Calculated properties

1. cubic SrTiO3: rev-vdW-DF2 atomic volume 12.1 Å3/atom [expt.: volume 11.91 Å³/atom (diffraction)]
2. Ca2MgPbGe2 [P-4m2], P-4m2 order with 100% unlike pairs: MACE-MPA-0 (machine-learned potential) atomic volume 27.3 Å3/atom
3. wurtzite CdSe: PBEsol atomic volume 28.3 Å3/atom [expt.: volume 28.05 Å³/atom (diffraction)]
4. Ga7P6As [R3m]: PET-MAD-S 1.6 (machine-learned potential) atomic volume 20.6 Å3/atom
5. C [R-3m], (0001) biaxial strain, ε = +1%: GFN1-xTB (tight binding) atomic volume 8.8 Å3/atom [expt.: unstrained C (Fd-3m): volume 5.67 Å³/atom (diffraction)]
6. TlGeI3 [R3m], uniaxial strain ∥ [0001]: +1.6%: r2SCAN atomic volume 44.2 Å3/atom
7. InSe [F-43m]: LDA atomic volume 32.8 Å3/atom
8. Ag3Cu2NiSn2 [Pm]: PET-OMat-S (machine-learned potential) atomic volume 16.7 Å3/atom